{"compound": "Zr12MnNiTe4", "space_group": "P-62m", "method": "GGA-PBE", "elastic constant C33 [GPa]": 176.4, "elastic constant C44 [GPa]": 69.38, "highest zone-centre vibration of the computed cell [cm⁻¹]": 241.5, "energy of mixing from Zr6MnTe2 and Zr6NiTe2 in the P-62m structure [meV/atom]": -6.023}
{"compound": "Mg2CdZn3O6", "space_group": "P3m1", "method": "DFT-LDA", "calculated widest gap near the Fermi level [eV]": 1.342, "calculated gap between filled and empty levels [eV]": 1.342}
{"compound": "(101) KFe2As2 surface", "space_group": "I4/mmm", "system": "7.1 Å thick film", "method": "SevenNet-l3i5 (machine-learned potential)", "surface energy [J/m²]": 0.79}
{"compound": "PtPdGe2", "space_group": "Pmc21", "system": "(010) surface, 12.3 Å film", "method": "GGA-PBEsol", "work function [eV]": 4.79}
{"compound": "InN", "space_group": "F-43m", "system": "(110) surface, 14.1 Å film", "method": "GGA-PBEsol", "surface energy [J/m²]": 1.46}
{"compound": "(100) HInO2 surface", "space_group": "Pmn21", "system": "10.0 Å thick film", "method": "r2SCAN+rVV10", "surface energy [J/m²]": 1.55}
{"compound": "FeCo4Ni3", "space_group": "P-4m2", "system": "neutral Fe antisite on the Ni site (next to 4 Co, 4 Fe and 4 Ni), supercell size: 32 atoms", "method": "GGA-PBEsol", "density of states within about 0.4 eV of the Fermi level [states/eV per atom]": 1.007, "spin polarisation near the Fermi level [%]": -55.01, "net spin moment of the cell [μB]": 45.62, "largest spin moment on one atom [μB]": 2.631}
{"compound": "(111) Ag3Pt surface", "space_group": "Pm-3m", "system": "4.6 Å thick film", "method": "GGA-PBEsol", "remark": "doubtful", "density of states within about 0.2 eV of the Fermi level [states/eV per atom]": 0.433}
{"compound": "Mg2Cd4Se3Te3", "space_group": "P3m1", "system": "Ga substitutional on Cd (site 2 of 4), 1 of 12 replaced", "method": "vdW-DF-cx", "remark": "doubtful: the moment doesn't fit the electron count, so bands are partly filled on this k-mesh", "net spin moment of the cell [μB]": 0.690, "largest spin moment on one atom [μB]": 0.172}
{"compound": "In2GaAl2P5", "space_group": "R3m", "system": "(11-20) surface, 4.0 Å film", "method": "revPBE+D3(BJ)", "electron affinity [eV]": 3.71}
{"compound": "hcp metallic lead", "method": "GGA-PBE", "volume [Å³ per atom]": 31.7, "measured": "volume = 29.31 Å³/atom (diffraction)"}
{"compound": "diiron boride", "space_group": "I4/mcm", "system": "neutral interstitial H atom, supercell size: 24 atoms", "method": "r2SCAN meta-GGA", "density of states within about 0.4 eV of the Fermi level [states/eV per atom]": 0.455, "spin polarisation near the Fermi level [%]": -35.41, "net spin moment of the cell [μB]": 34.75, "largest spin moment on one atom [μB]": 2.334}